Calculated properties

[HSE06@PBE] Sb4SSe2Te3 in #8, ultrathin sheet, 1L: calculated smallest valence-to-conduction band gap at the same k-point = 1.293 eV
[PBE+rVV10L] WMoS2Se2 in #6, ultrathin sheet, 1L: calculated smallest valence-to-conduction band gap at the same k-point = 1.602 eV [experiment: WMoS2Se2 (alloy, P63/mmc): optical gap 1.74 eV (nanostructure, UV-Vis absorbance)]
[HSEsol] wurtzite indium nitride(10-10) surface, 12.4 Å thick layer: calculated smallest valence-to-conduction band gap at the same k-point = 0.853 eV [experiment: bulk InN (P63mc): band gap 0.7 eV (300 K, direct)]
[HSE] AgCu2Cl3 in I-4m2, (100) surface, 7.5 Å film: calculated smallest valence-to-conduction band gap at the same k-point = 2.304 eV
[HSE06@PBE] alpha-cristobalite SiO2 in P41212: calculated smallest valence-to-conduction band gap at the same k-point = 7.569 eV [experiment: SiO2 (P42/mnm): optical gap 8.75 eV (single crystal, 290 K, optical absorption threshold)]
[SCAN] boron nitride (BN) in #187, ultrathin sheet, 4 ML: calculated smallest valence-to-conduction band gap at the same k-point = 4.977 eV [experiment: BN (hexagonal (layered), P63/mmc): smallest direct gap 6.42 eV (film, 300 K, photocurrent excitation spectroscopy)]
[GGA-PBEsol] CoAuAs2S2(100) surface in #4, 5.9 Å thick layer (remark: doubtful: the gap is so narrow that the bands may be crossed or inverted): calculated smallest valence-to-conduction band gap at the same k-point = 0.159 eV
[PBE0@PBE] MoSSe in #164, ultrathin sheet, 2 ML: calculated smallest valence-to-conduction band gap at the same k-point = 2.814 eV